DFT results

Within DFT (r2SCAN), CdSrCs2Br6 [Fm-3m, #225] is found to have a conduction-band effective mass of 0.35 m0.
Within DFT (r2SCAN), In3Al2Ga2P7 [Imm2, #44] is found to have an E_form of -0.51 eV per atom.
InGa2PBi2 [I-4m2] was studied in DFT (PBEsol) (remark: metallic, and in good metals electrons carry most of the heat; the lattice part leaves out scattering by electrons, so may be too high), where its min. optical phonon freq. at Γ (imag. as negative) equals 18.23 cm^-1 and its κ_lat ⊥ c at 300 K equals 1.747 W/m·K.
Gd6TeO12 [R-3, #148] was studied in mBEEF, where its magnetic moment equals 2.21 Bohr magnetons per atom.
W2S3O3 [C2/m] was studied in HSEsol, where its highest phonon frequency at q = 0 for the cell used in the calculation equals 866.8 cm^-1.
Within hybrid DFT (HSE06), t-lanthanum orthovanadate is found to have a calculated E_gap of 4.53 eV. In experiments on LaVO4 (monoclinic monazite, P21/c), the band gap is 3.5 eV (powder).
Within DFT (PBEsol), Al2RuZr [F-43m, #216] (remark: without LO-TO splitting) is found to have an ω_max(Γ) of 342 cm^-1.
LuCsTeSe [R3m, #160] was studied in DFT (r2SCAN) (remark: without LO-TO splitting), where its ω_max(Γ) equals 159 cm^-1.
GaV2C MAX phase (+3% biaxial strain in the (0001) plane) was studied in DFT (r2SCAN), where its ε⊥ (normal to the (0001) plane) equals -2.342 %.
Within r²SCAN+rVV10, GaCo2Ti [I4/mmm, #139] is found to have a magnetic moment of 0.26 Bohr magnetons per atom. Measurements on GaCo2Ti (L2_1, Fm-3m) find a saturation moment per atom of 0.205 μB.
Within hybrid DFT (HSE06), BaSrPt2O6 [Amm2] is found to have a calculated E_gap of 2.53 eV.
TiRu2Nb [Fm-3m, #225] was studied in DFT (r2SCAN), where its cell volume per atom equals 15.1 Å3/atom.
YBS3 [C2/m, #12] was studied in TASK, where its harmonic mean of the directional hole effective masses equals 0.812 m0.
ZnPtAgMg [F-43m, #216] was studied in DFT (r2SCAN), where its density of states N(E) averaged over approximately EF ± 0.2 eV equals 0.296 states/eV per atom, its mean magnitude of the group velocity on the Fermi surface equals 11.19 10⁵ m/s, its free-carrier plasma energy averaged over all directions equals 8.076 eV and its direction-averaged ρλ equals 8.807 10⁻¹⁶ Ω m².
Within DFT (r2SCAN), CuRb2Cs3Sb2 [R-3m, #166] (+4.5% shear strain between [0001] and [11-20]) is found to have a strain energy of 1.185 meV per atom and a shear stress of 0.196 GPa.
Within GFN1-xTB (tight binding), Al5P4Sb [Imm2, #44] (on the lattice of Ga5P4Sb) (remark: without LO-TO splitting) is found to have an ω_max(Γ) of 377 cm^-1.
Ta2Pb [I4/mmm] was studied in PET-MAD-S 1.6 (machine-learned potential), where its E_form equals 0.34 eV per atom.
Within hybrid DFT (HSE06), SrCuO2 [Cmcm] is found to have a calculated E_gap of 0.00 eV. As measured, it has a band gap of 1.42 eV (single crystal, 300 K, polarized absorption).
BiPb2Sr [P4/mmm, #123] (-1.6% biaxial strain in the (110) plane) was studied in vdW-DF-C09 (remark: doubtful: the differences between the cells may be largely numerical noise or rounding; without LO-TO splitting), where its ω_max(Γ) equals 140 cm^-1.
PdCa5 [P-62m, #189] was studied in DFT (PBEsol), where its min. optical phonon freq. at Γ (imag. as negative) equals -41.04 cm^-1.
Nb2O2I3Br [P1] was studied in r²SCAN+D3(BJ), where its conduction-band effective mass equals 0.93 m0.
SnCa2Te2Se [C2/m, #12] was studied in DFT (PBEsol) (remark: doubtful: it relaxed to a cell whose proportions differ from the given one's by over 8%), where its longitudinal acoustic velocity (polycrystalline average) equals 3.999 km s⁻¹, its transverse elastic wave velocity in the polycrystal equals 2.294 km s⁻¹ and its θD from the mean sound velocity equals 245.1 K.
Within DFT (PBEsol), Cd2AlIn3O8 [R-3m] (remark: doubtful) is found to have an εs of 11.3.
Within BEEF-vdW, Sc2CuAl3 [R-3m] is found to have a cell volume per atom of 17.3 Å3/atom.
Within PET-OMAD-S (machine-learned potential), V5TiC4N2 [C2, #5] is found to have a cell volume per atom of 8.8 Å3/atom.
CaSrS2 [P4/mmm, #123] (+1.5% biaxial strain in the (001) plane) was studied in DFT (r2SCAN), where its cell volume per atom equals 26.2 Å3/atom.
Within DFT (r2SCAN), A-type lanthanum sesquioxide (+3.6% shear strain between [0001] and [11-20]) is found to have a strain energy of 4.253 meV per atom and a shear stress of 2.302 GPa.
Within PBEsol+SOC, TaAgCl6 [R-3, #148] is found to have a conduction-band effective mass of 1.21 m0.
Within DFT (r2SCAN), GaCdAsO [R3m, #160] is found to have a cell volume per atom of 19.5 Å3/atom.
Within DFT (LDA), NbCo [P2/m] is found to have a density of states N(E) averaged over approximately EF ± 0.2 eV of 1.182 states/eV per atom.
Within DFT (r2SCAN), SnZn2Se4 [I-4, #82] (at 3 GPa) is found to have a lattice constant a of 5.513 angstrom, a cell parameter along the c axis of 11.07 angstrom, a density ρ of 5.580 g/cm3, a mean NN distance of 2.449 angstrom, a d_min(Sn–first shell) of 2.530 angstrom and a maximum distance from Sn to its first-shell neighbors of 2.530 angstrom.
GaSiCN [P3m1, #156] was studied in DFT (PBEsol) (remark: without LO-TO splitting), where its ω_max(Γ) equals 776 cm^-1.